Simulation summary

We ran r2SCAN meta-GGA on UPt₂ (Cmcm, orthorhombic) and found that its crystallographic density Dx is 17.68 g/cm3, its formation energy ΔEcp relative to the most competing phases is 47 meV atom⁻¹, its cohesive energy per atom is 6.52 eV/atom and its N(EF) is 0.68 per eV per atom.

We ran r2SCAN meta-GGA on K2LiYF6 (Fm-3m) and found that its shear modulus is 21 GPa and its E is 54 GPa.

When PbGeO3 (R-3) is calculated with r2SCAN meta-GGA, the theoretical Eg (direct) is 3.70 eV.

When Ta₄O₇Cl₅ (Pmmm, orthorhombic) (start: HSE06) is calculated with G0W0 from HSE06, the lowest direct HSE06+G0W0 bandgap is 2.97 eV and the Eg^dir − Eg (HSE06+G0W0) is 0.09 eV.

Experiment gives V2O(PO4) (C2/c) an ordered moment of 1.4 μB (single crystal, for V, 4 K, single-crystal neutron diffraction). Experiment gives VP0.5O2.5 (alloy, C2/c) a saturation moment per atom of 0.0775 μB (2 K, magnetisation). When beta-V₂O(PO₄) (I4₁/amd, tetragonal) is calculated with GGA-PBE, the site magnetic moment (max.) is 1.71 μ_B, the μ0M is 0.00 T, the abs((N_↑ − N_↓)/(N_↑ + N_↓)) at EF is 0.0 % and the lowest energy among non-FM spin configurations, referenced to FM is -37 meV per magnetic atom.

When Fe5Co8Si3 (Pm-3m) is calculated with r2SCAN meta-GGA, the magnetization M is 1.72 Bohr magnetons per atom.

When Na₂ReCl₆ (Fm3̄m, cubic) is calculated with r2SCAN+rVV10, the theoretical Eg (direct) is 1.85 eV.

When Ta₅W₂Re₂Sn (R3̄m, rhombohedral) is calculated with r2SCAN meta-GGA, the average volume per atom is 17.0 A^3/atom.